DFT results

At the PBEsol level, ZrAgSn (No. 139) shows an average volume per atom of 20.5 Å³/atom. At the rev-vdW-DF2 level, As<sub>2</sub>SO<sub>2</sub> (No. 1) (ordering with P1 symmetry, 56% of pairs unlike) shows an average volume per atom of 19.9 Å³/atom. According to PET-OMAD-S (machine-learned potential), V<sub>3</sub>Pt<sub>4</sub> (No. 139) has an average volume per atom of 14.3 Å³/atom. According to LDA, CaCdO<sub>2</sub> (No. 129) has an average volume per atom of 12.8 Å³/atom. According to MACE-MPA-0 (machine-learned potential), MnNiGa<sub>2</sub> (No. 123) (remark: doubtful: it relaxed to a cell whose proportions differ from the given one's by over 8%) has an average volume per atom of 13.2 Å³/atom. At the PBEsol level, SFWO (No. 225) (magnetic ordering: ferromagnetic) (remark: doubtful) shows an average volume per atom of 11.7 Å³/atom. Experimentally, Sr2FeWO6 (P21/c) has a volume of 12.57 Å³/atom (diffraction). According to r2SCAN, TaAg<sub>5</sub>Zn<sub>4</sub> (No. 123) has an average volume per atom of 15.9 Å³/atom. According to rigid-ion Morse (force field), MnZrO<sub>3</sub> (No. 161) (biaxially strained by +0.75% in the (0001) plane) has an average volume per atom of 12.5 Å³/atom. At the PBEsol level, SrCaCu2O4 (I4/mmm) shows an average volume per atom of 12.3 Å³/atom. At the PET-OMat-S (machine-learned potential) level, MoCoSi (No. 62) shows an average volume per atom of 12.6 Å³/atom. According to PBEsol, Cu<sub>2</sub>Ag (No. 194) has an average volume per atom of 13.5 Å³/atom. At the rVV10 level, NbW<sub>2</sub>Se<sub>6</sub> (No. 8) shows an average volume per atom of 21.7 Å³/atom.